DFT results

Zn2GeTe3 (P3m1) by rev-vdW-DF2 -> a 4.328 angstrom, length of lattice vector c 11.72 angstrom, crystallographic density D_x 5.120 g/cc, average distance from each atom to its closest neighbor 2.691 angstrom
AlGaIn2N4 (No. 156), under biaxial strain of +1.6% in the (0001) plane by DFT-PBEsol -> a 3.385 angstrom, length of lattice vector c 21.68 angstrom, crystallographic density D_x 5.903 g/cc, average distance from each atom to its closest neighbor 1.991 angstrom, shortest Ga–neighbor distance in the first coordination shell 1.928 angstrom, longest Ga–X distance (X = first-shell neighbor) 2.038 angstrom
ordered W0.75Mo0.25Se2 (No. 25), under biaxial strain of +2% in the (010) plane by PBE+D3(BJ) -> a 3.343 angstrom, b 12.66 angstrom, length of lattice vector c 5.790 angstrom, crystallographic density D_x 8.669 g/cc, average distance from each atom to its closest neighbor 2.544 angstrom, shortest Mo–neighbor distance in the first coordination shell 2.541 angstrom
TiNbN2 (P-6m2), +1% uniaxial strain along [0001] by DFT-PBEsol -> a 2.931 angstrom, length of lattice vector c 5.349 angstrom, crystallographic density D_x 7.045 g/cc, average distance from each atom to its closest neighbor 2.149 angstrom, shortest Nb–neighbor distance in the first coordination shell 2.172 angstrom, longest Nb–X distance (X = first-shell neighbor) 2.172 angstrom
Cr3W2Ta3N4 (No. 99), under biaxial strain of +2.4% in the (001) plane by DFT-PBE -> a 3.098 angstrom, length of lattice vector c 14.80 angstrom, crystallographic density D_x 13.12 g/cc, average distance from each atom to its closest neighbor 2.111 angstrom, shortest Ta–neighbor distance in the first coordination shell 2.213 angstrom, longest Ta–X distance (X = first-shell neighbor) 2.271 angstrom
Mg3IrFeO6 (R-3c) by PBE+U -> a 8.567 angstrom, length of lattice vector c 11.13 angstrom
TiCsBr3 (No. 194), +2% uniaxial deformation along [1-100] by DFT-PBE -> a 8.088 angstrom, length of lattice vector c 6.002 angstrom, crystallographic density D_x 4.160 g/cc, average distance from each atom to its closest neighbor 2.914 angstrom, shortest Cs–neighbor distance in the first coordination shell 3.838 angstrom, longest Cs–X distance (X = first-shell neighbor) 4.058 angstrom [lab value: unstrained TiCsBr3 (hexagonal, P63/mmc): a = 7.64, c = 6.16 Å]
Zn5Mg2O7 (No. 8), under biaxial strain of +2.4% in the (001) plane by DFT-PBEsol -> a 14.30 angstrom, b 3.316 angstrom, length of lattice vector c 7.791 angstrom, crystallographic density D_x 4.753 g/cc, average distance from each atom to its closest neighbor 1.984 angstrom, shortest O–neighbor distance in the first coordination shell 1.976 angstrom
Gd2GeSi (Amm2), +0.8% biaxial strain in the (001) plane by DFT-PBEsol -> a 3.914 angstrom, b 4.305 angstrom, length of lattice vector c 10.61 angstrom, crystallographic density D_x 7.715 g/cc, average distance from each atom to its closest neighbor 2.773 angstrom, shortest Si–neighbor distance in the first coordination shell 2.570 angstrom
Au2O3 (No. 43), +2.4% uniaxial deformation along [001] by DFT-PBEsol -> a 10.39 angstrom, b 12.75 angstrom, length of lattice vector c 4.003 angstrom, crystallographic density D_x 11.07 g/cc, average distance from each atom to its closest neighbor 1.979 angstrom, shortest Au–neighbor distance in the first coordination shell 1.960 angstrom [lab value: Au2O3 (Fdd2): a = 10.52, b = 12.827, c = 3.838 Å (diffraction, on the paper's own axes); unstrained Au2O3 (Fdd2): density = 10.61 g/cm³]
rhombohedral perovskite MnLaO3, ferromagnetic configuration by DFT-PBEsol -> a 5.505 angstrom, length of lattice vector c 13.19 angstrom, crystallographic density D_x 6.961 g/cc, average distance from each atom to its closest neighbor 2.053 angstrom [lab value: MnLaO3 (trigonal R-3c): a = 5.536, c = 13.367 Å (polycrystal, XRD Rietveld), density = 6.785 g/cm³ (polycrystal, XRD Rietveld)]
Ni3Pd2PtSi3 (No. 38) by DFT-PBE -> a 3.508 angstrom, b 10.63 angstrom, length of lattice vector c 6.188 angstrom, crystallographic density D_x 9.617 g/cc, average distance from each atom to its closest neighbor 2.374 angstrom, shortest Pd–neighbor distance in the first coordination shell 2.454 angstrom